Computed values

| Crystal | Symmetry | Case | experiment | Theory | Remark | Result |
|---|---|---|---|---|---|---|
| B20 RuSi | - | +1.5% uniaxial strain along [111] | unstrained RuSi (P213): band gap 0.31 eV (activated resistivity) | PBE | - | calculated band gap 0.2 eV |
| ordered Ge0.5Si0.5O2 | C2, No. 5 | +1.5% uniaxial strain along [001] | - | r²SCAN | - | distance from Si to its farthest first-shell neighbor 1.621 angstrom; mean ε_trans -0.361 % |
| GaAlAsSb | P3m1, No. 156 | - | - | HSE06 | - | calculated min. direct gap 0.939 eV |
| Ge | Pm-3m | at 10 GPa | Ge (Fd-3m) at ambient pressure: shear modulus 54.8 GPa, Young's modulus 138 GPa | GFN1-xTB (tight binding) | - | electronic DOS in a window of about ±0.2 eV centered on the Fermi energy 0.452 states/eV per atom; average vF 13.36 10⁵ m/s; VRH shear modulus G 28.95 GPa; VRH Young's modulus 81.36 GPa; elastic stiffness constant C11 212.9 GPa; elastic stiffness constant C12 108.0 GPa |
| ordered Sn0.2Si0.8C | R3m, No. 160 | +3% biaxial strain in the (0001) plane | - | PBE | - | volume per atom 12 Å³ per atom |
| In4GaScN6 | Cm, No. 8 | on the lattice of In4GaAlN6 | - | r²SCAN | - | mean distance to the closest neighbouring atom 2.021 angstrom; average nearest-neighbor distance at the 4-coordinate Sc site 2.057 angstrom |
| Na3MnCPO7 | P2_1/m, No. 11 | -0.8% uniaxial strain along [010] | unstrained Na3MnCPO7 (P21/m): volume 12.04 Å³/atom (diffraction) | PBEsol | - | volume per atom 12 Å³ per atom |
| InGa2AlO6 | R3, No. 146 | - | - | AM05 | doubtful | mh* (harmonic average over directions) 1.647 m0 |
| Ga2NP | P-6m2, No. 187 | on the lattice of Al2NP | - | optB88-vdW | doubtful | electronic DOS in a window of about ±0.2 eV centered on the Fermi energy 0.114 states/eV per atom |
| YLuH6O6 | P-6, No. 174 | - | - | MACE-MPA-0 (machine-learned potential) | doubtful: the cell is unstable against strain in DFT | bulk modulus B0 74 GPa |
| CoNi | P6_3/mmc, No. 194 | on the lattice of CoCu | unstrained Co0.5Ni0.5 (alloy, fcc, Fm-3m): saturation moment per atom 1.173 μB (298 K) | BLYP | - | net magnetization 1.2 μB per atom |
| Li4RuCo3O8 | R-3m | - | - | CHGNet 0.3.0 (machine-learned potential) | - | elastic stiffness constant C44 29.66 GPa; Voigt-Reuss-Hill Poisson ratio ν_VRH 0.325; longitudinal acoustic velocity (polycrystalline average) 5.497 km/s; polycrystalline shear wave velocity 2.798 km/s; Debye temperature ΘD from the average sound velocity 455.4 K |
| ordered Mg0.5Zn0.5O | P3m1, No. 156 | +2% uniaxial strain along [0001] | - | PBEsol | - | mh* (harmonic average over directions) 0.913 m0; elastic strain energy 1.658 meV per atom; tension-positive uniaxial stress 2.477 GPa |
| HfTa4C5 | Immm | +1% uniaxial strain along [001], other dimensions held | - | PBE | - | electronic DOS in a window of about ±0.2 eV centered on the Fermi energy 0.276 states/eV per atom; elastic strain energy 1.724 meV per atom; tension-positive uniaxial stress 5.568 GPa |
| Ga2CS | R3m, No. 160 | +2% uniaxial strain along [0001], other dimensions held | - | PBE | doubtful | relative permittivity εr (electronic contribution, averaged over directions) 8.049; n∞ (orientational average) 2.837 |
| Ir3Al4 | C2/m, No. 12 | - | - | PBEsol | - | calculated band gap 0.0 eV |
| PbCdSe2 | P3m1, No. 156 | - | - | PBEsol | - | calculated min. direct gap 1.406 eV |
| HfPtSe4 | P2/m, No. 10 | - | - | PBE+D3(BJ) | - | mass per unit volume 8.521 g/cm^3; mean distance to the closest neighbouring atom 2.574 angstrom; a 5.894 angstrom; b-axis lattice constant 3.739 angstrom; cell length c 6.101 angstrom; β (conventional cell) 92.21 deg |
| RbCuAlN2 | P-4m2, No. 115 | +1% biaxial strain in the (001) plane | - | MACE-MPA-0 (machine-learned potential) | - | volume per atom 17 Å³ per atom |
| Sb2Te3 | R-3m, No. 166 | -1.5% biaxial strain in the (0001) plane | - | PET-MAD-S 1.6+D3(BJ) (machine-learned potential) | - | elastic strain energy 2.968 meV per atom; direction-averaged in-plane stress σip (positive for tension) -1.009 GPa |
| KCuZrS3 | Cmcm, No. 63 | - | a = 3.73, b = 13.915, c = 9.754 Å (single crystal, 113 K, single-crystal X-ray diffraction, on the paper's own axes) | PBE | - | a 3.767 angstrom; b-axis lattice constant 14.35 angstrom; cell length c 9.825 angstrom; mass per unit volume 3.628 g/cm^3; mean distance to the closest neighbouring atom 2.505 angstrom |
| SnGeTi4O12 | C2, No. 5 | - | - | LDA | doubtful | CBM effective mass 1.81 m0 |
| B3 ZnO | - | - | band gap 3.27 eV (zinc blende) | GW (G0W0 from LDA) | - | calculated min. direct gap 2.162 eV |
| ordered Ge0.125Si0.875 | Amm2, No. 38 | at 4.5 GPa | - | PBE | - | calculated min. direct gap 0.555 eV |
| InGaS3 | P6_3/mmc, No. 194 | - | - | PET-OMAD-S (machine-learned potential) | - | volume per atom 21 Å³ per atom |
| TaW2Mo | P2/m, No. 10 | - | - | MACE-MPA-0 (machine-learned potential) | without LO-TO splitting | maximum zone-center phonon frequency (no LO-TO splitting) 232 cm-1 |
| Sn2CSiO8 | C2, No. 5 | - | - | PBE | - | volume per atom 14 Å³ per atom |
| Pb6SeTe5 | P2/m, No. 10 | +3% shear strain between [100] and [001] | - | PBEsol | - | mh* (harmonic average over directions) 0.099 m0; elastic strain energy 4.212 meV per atom; shear component of the stress tensor 1.411 GPa |
| WMoO4 | Cm | at 3 GPa | - | PET-OMat-S+D3(BJ) (machine-learned potential) | - | volume per atom 11 Å³ per atom |
| Pb3ZrSn2O9 | Pmm2, No. 25 | - | - | r²SCAN | - | CBM effective mass 0.41 m0 |
| AuCuSn2 | P3m1, No. 156 | +2% uniaxial strain along [0001] | - | PBEsol | - | volume per atom 20 Å³ per atom |
| Cu4AgCl5 | Immm, No. 71 | - | - | PW91 | doubtful: it relaxed to a cell whose proportions differ from the given one's by over 8% | formation energy -0.4 eV atom⁻¹ |